Computed values

calcium magnesium titanium oxide CaMgTi4O8 (space group Amm2) by PBE -> average volume per atom 10.5 Å3/atom
YPtBi intermetallic (space group F-43m) by MACE-MPA-0+D3(BJ) (machine-learned potential) -> average volume per atom 24.6 Å3/atom
Ti2GeSi3 (space group C222_1) by PBEsol -> average volume per atom 14.2 Å3/atom
Si-II by GFN1-xTB (tight binding) -> average volume per atom 16.8 Å3/atom [experiment: Si (Fd-3m): volume = 20.02 Å³/atom (diffraction)]
NbMo2 intermetallic (space group P-3m1) by PBE -> average volume per atom 16.4 Å3/atom
Fe2SeTe (space group Pmmn) by MACE-MPA-0 (machine-learned potential) -> average volume per atom 17.3 Å3/atom
In4AlP5 (space group R3m) by PET-OMat-S (machine-learned potential) -> average volume per atom 25.2 Å3/atom
In2Al3As3P2 (space group Imm2) by PBEsol -> average volume per atom 23.7 Å3/atom
Pb2SnSiCl12 (space group C2) by PET-OMAD-S+D3(BJ) (machine-learned potential) -> average volume per atom 28.7 Å3/atom
rock-salt SnAs (space group Fm-3m) by PET-OMAD-S (machine-learned potential) -> average volume per atom 23.3 Å3/atom
tetragonal SrTiO3 by PBEsol -> average volume per atom 11.8 Å3/atom [experiment: volume = 11.84 Å³/atom (diffraction)]
MoAlB MAB phase (space group Cmcm) by PBEsol -> average volume per atom 11.4 Å3/atom [experiment: volume = 11.61 Å³/atom (diffraction)]
tantalum niobium silicide Ta2NbSi6 (space group C222) by PBEsol -> average volume per atom 14.3 Å3/atom
TaNbTiVO8 (space group Cm) by SevenNet-l3i5 (machine-learned potential) -> average volume per atom 13.5 Å3/atom
marcasite CrSb2 by PBEsol -> average volume per atom 21.4 Å3/atom [experiment: volume = 22.59 Å³/atom (diffraction)]
RuRhCo2 intermetallic (space group P4/mmm) by MACE-MPA-0 (machine-learned potential) -> average volume per atom 12.6 Å3/atom
delafossite YCuO2 (space group R-3m) by LDA -> average volume per atom 14.7 Å3/atom
2H-GaSb by MACE-MPA-0 (machine-learned potential) -> average volume per atom 29.7 Å3/atom
Sc2Ge2S5 (space group P-3m1) by LDA -> average volume per atom 19.4 Å3/atom
Si2GeSn (space group Cm) by PBEsol -> average volume per atom 24.0 Å3/atom
4H hexagonal Ag by MEAM (force field) -> average volume per atom 16.9 Å3/atom [experiment: volume = 18.04 Å³/atom (diffraction)]
Hf3TiCN3 (space group Cm) by PET-MAD-S 1.6 (machine-learned potential) -> average volume per atom 11.3 Å3/atom
cadmium tin sulfide CdSnS2 (space group R3m) by rev-vdW-DF2 -> average volume per atom 27.9 Å3/atom
MnP-type PdSi (space group Pnma) by r2SCAN -> average volume per atom 14.8 Å3/atom [experiment: volume = 14.51 Å³/atom (diffraction)]
SnP3 (space group R-3m) by PBEsol -> average volume per atom 20.2 Å3/atom [experiment: volume = 20.65 Å³/atom (diffraction)]
Sc4GaAlN6 (space group C2/m) by PBE -> average volume per atom 10.7 Å3/atom
Zn2SSe (space group Pmc21) by PBEsol -> average volume per atom 20.8 Å3/atom
CoCu intermetallic (space group P-6m2) by PBEsol -> average volume per atom 10.9 Å3/atom
MgPb intermetallic (space group Pmma) by PET-MAD-S 1.6 (machine-learned potential) (remark: doubtful) -> average volume per atom 25.6 Å3/atom
indium gallium aluminum phosphide InGa3AlP5 (space group R3m) by PET-OMAD-S (machine-learned potential) -> average volume per atom 21.2 Å3/atom
magnesium zinc oxide MgZnO2 (space group R3m) by SevenNet-l3i5 (machine-learned potential) -> average volume per atom 12.3 Å3/atom
titanium oxide TiO2 (space group P6_222) by SevenNet-0 (machine-learned potential) -> average volume per atom 20.1 Å3/atom [experiment: TiO2 (P42/mnm): volume = 10.39 Å³/atom (300 K, diffraction)]